DFT results

crystal	space group	case	method	remark	result	measured
monoclinic YSc2AlN4	C2/m	(010) plane strained biaxially by -1%	MACE-MPA-0 (machine-learned potential)	-	average volume per atom 11 A^3/atom	-
Ta5Nb2	I4/mmm	-4.5% biaxial strain in the (001) plane	DFT-LDA	doubtful: the average over energy may be far from the value at the Fermi level itself, and can even change the other way	electronic DOS in a window of about ±0.2 eV centered on the Fermi energy 1.359 states/eV per atom	-
trigonal Pd2BiTe3	P-3m1	-	GGA-PBEsol	without LO-TO splitting	top zone-centre optical mode 189 cm⁻¹	-
trigonal HfZr2SiC4	P3m1	-	DD-RSH-CAM	-	calculated min. direct gap 1.548 eV	-
trigonal HfV3Cd2C2	P3m1	-	GGA-PBEsol	-	formation energy per atom -0.4 eV per atom	-
rhombohedral PbNS3	R-3	-	vdW-DF3-opt1	doubtful: it includes the strain energy of another functional's geometry	formation energy per atom 0.1 eV per atom	-
Lu3Ta2N5O2	I4/mmm	-	r²SCAN	-	calculated energy gap 0.7 eV	-
CoCu5	Cmmm	at 5 GPa	GGA-PBEsol	-	electronic DOS in a window of about ±0.2 eV centered on the Fermi energy 0.831 states/eV per atom; spin polarisation near the Fermi level -62.72 %; VRH shear modulus G 69.29 GPa; Young's modulus (Voigt–Reuss–Hill average) 186.2 GPa; largest atomic spin magnetic moment 1.206 μ_B; Voigt-Reuss-Hill Poisson ratio ν_VRH 0.344	-
cubic ZnS (zinc sulfide)	Pm-3m	-	DFT-LDA	-	average volume per atom 15 A^3/atom	ZnS (16-layer polytype, P63mc): volume = 19.78 Å³/atom (diffraction)
monoclinic Ba2SbAsO6	Cm	-	r²SCAN	-	median ħω of optical transitions 7.092 eV	-
trigonal Ti2Ni4ZnAl	P-3m1	in the Hf2Ni4ZnAl lattice	r²SCAN	-	⟨dNN⟩ 2.495 Å; Ti-site bond length averaged over the 8 nearest neighbours 2.674 Å	-
orthorhombic BeHgZn3Se5	Imm2	-	SCAN+rVV10	-	average volume per atom 22 A^3/atom	-